DFT results

At the PBEsol level, a sheet of Ge2SSe3 shows an a-axis lattice constant of 3.506 angstrom, a lattice constant b of 6.123 angstrom, an average distance from each atom to its closest neighbor of 2.485 angstrom and a distance between the outermost atomic planes of 3.049 angstrom.
Experiment gives ZnO (P63mc) a highest zone-centre phonon of 552 cm⁻¹ (the silent B1 mode, at 10 K, by inelastic neutron scattering, on a single crystal). According to PBEsol, ZnO (P42/mnm) (remark: without LO-TO splitting) has a highest optical phonon frequency at Γ of 572 cm^-1.
According to PBE, WTaGe2Si2 (P4/mmm) (remark: doubtful: it includes the strain energy of another functional's geometry) has a heat of formation of -0.20 eV/atom.
At the rSCAN level, AlZr (P4/mmm) shows a mean density of states in a window of roughly ±0.2 eV centred on EF of 0.685 states/eV per atom and a mean Fermi speed of 5.259 10⁵ m/s.
At the PW91 level, SnZrSr2O6 (P4/mmm) (remark: doubtful) shows a harmonic average of the effective mass of holes over crystal directions of 1.348 mₑ.
In the lab, PdTe2 (P-3m1) at ambient pressure shows a band gap of 0 eV (a metal, no gap). According to r²SCAN, 1T-palladium ditelluride (at 6 GPa) has a calculated bandgap of 0.00 eV.
At the HSE06 level, HfSnO4 (Cmmm) (-0.5% biaxial strain in the (001) plane) shows a calculated bandgap of 4.13 eV.
At the PET-OMat-S (machine-learned potential) level, Ga2InAs2Sb (P3m1) shows a lowest zone-centre optic mode frequency (negative when imaginary) of 39.56 cm^-1.
According to PET-MAD-S 1.6 (machine-learned potential), In3GaS4 (Cmmm) (remark: without LO-TO splitting) has a highest optical phonon frequency at Γ of 232 cm^-1.
According to MACE-MPA-0 (machine-learned potential), TiNi4SiO8 (F-43m) (remark: without LO-TO splitting) has a highest optical phonon frequency at Γ of 758 cm^-1.
At the SCAN level, a free-standing 2D crystal of Sn4S5Se3 (remark: doubtful) shows an E_vac − E_CBM of 5.04 eV.
At the LDA level, zinc diselenide (P-3m1) shows a heat of formation of -0.15 eV/atom.